Relaxed structures from a DFT study of Rh on Sn's site in SnO (P4/nmm)

They can include metastable forms and reference structures, such as a clean host or a free molecule. Learned potentials proposed many of the starting structures, and made any amorphous part.

A periodic cell (O24RhSn23, charge +3), relaxed in HSE06 with forces of up to 0.13 eV/Å left:
48
Lattice="7.5891 -3.7946 4.7668 3.7946 7.5891 -4.7668 -3.7946 7.5891 4.7668" pbc="T T T"
Sn 2.84 2.972 -1.281
Sn 6.611 6.593 -1.157
Sn 2.936 6.69 -1.225
Sn 2.976 10.231 -1.212
O 2.924 4.776 -0.201
O 0.975 6.64 -0.154
O 1.051 10.367 -0.216
O 4.568 2.624 -0.065
O 1.017 2.866 -0.133
O 6.55 4.6 -0.055
O 4.769 6.616 0.042
O 8.484 6.564 -0.021
O 2.888 8.474 0.018
O 6.678 8.499 0.107
O 4.748 10.304 0.096
O 10.444 4.776 0.162
Sn 0.993 4.751 1.016
Sn 0.956 8.512 1.027
Sn 1.029 12.273 0.971
Sn 4.712 4.659 1.081
Sn 8.51 4.684 1.128
Sn 4.734 8.415 1.237
Sn 4.87 0.975 1.252
Rh 0.574 1.593 1.432
O 2.402 2.183 2.133
Sn 6.677 2.818 3.512
Sn -0.955 6.464 3.471
Sn 6.664 6.611 3.513
Sn 6.63 -1.031 3.607
Sn 2.799 6.692 3.58
Sn 2.872 10.355 3.592
Sn 6.797 10.514 3.698
Sn 2.783 2.756 3.943
O -0.783 4.582 4.453
O 2.702 4.725 4.647
O 6.647 0.916 4.659
O 4.696 2.856 4.655
O 6.659 4.72 4.668
O -2.666 6.502 4.666
O 4.722 6.612 4.659
O 6.699 8.47 4.693
O 4.778 10.418 4.736
O 0.743 6.827 4.784
O 2.894 8.524 4.807
Sn 4.797 4.776 5.821
Sn 4.831 8.521 5.822
Sn 4.818 0.853 5.858
Sn 0.871 4.774 5.857

A periodic cell (O24RhSn23, charge +3), relaxed in DD-RSH-CAM with forces of up to 0.11 eV/Å left:
48
Lattice="7.5891 -3.7946 4.7668 3.7946 7.5891 -4.7668 -3.7946 7.5891 4.7668" pbc="T T T"
Sn 2.844 2.987 -1.242
Sn 2.93 6.685 -1.2
Sn 2.948 10.246 -1.188
Sn 6.625 6.591 -1.141
O 2.927 4.787 -0.178
O 0.971 6.636 -0.15
O 1.034 10.371 -0.186
O 4.594 2.648 -0.057
O 1.004 2.907 -0.123
O 6.57 4.618 -0.05
O 4.776 6.624 0.031
O 8.495 6.57 -0.016
O 2.877 8.473 0.011
O 10.45 4.778 0.148
O 6.682 8.502 0.086
O 4.747 10.292 0.066
Sn 0.979 4.768 1.003
Sn 0.955 8.506 1.018
Sn 1.006 12.257 0.985
Sn 4.73 4.672 1.065
Sn 8.53 4.691 1.119
Sn 4.894 0.974 1.225
Sn 4.733 8.424 1.202
Rh 0.609 1.583 1.392
O 2.403 2.187 2.126
Sn 6.671 2.819 3.529
Sn -0.958 6.439 3.504
Sn 6.658 6.609 3.538
Sn 6.636 -1.025 3.619
Sn 2.804 6.68 3.59
Sn 2.886 10.371 3.611
Sn 6.79 10.514 3.703
Sn 2.777 2.748 3.922
O -0.788 4.58 4.497
O 4.682 2.86 4.631
O 2.694 4.703 4.626
O 6.632 0.929 4.66
O 6.658 4.714 4.675
O -2.691 6.452 4.66
O 4.714 6.596 4.663
O 6.678 8.461 4.702
O 4.78 10.422 4.75
O 0.765 6.811 4.784
O 2.901 8.527 4.79
Sn 4.809 0.866 5.835
Sn 0.889 4.761 5.842
Sn 4.79 4.76 5.799
Sn 4.821 8.515 5.81
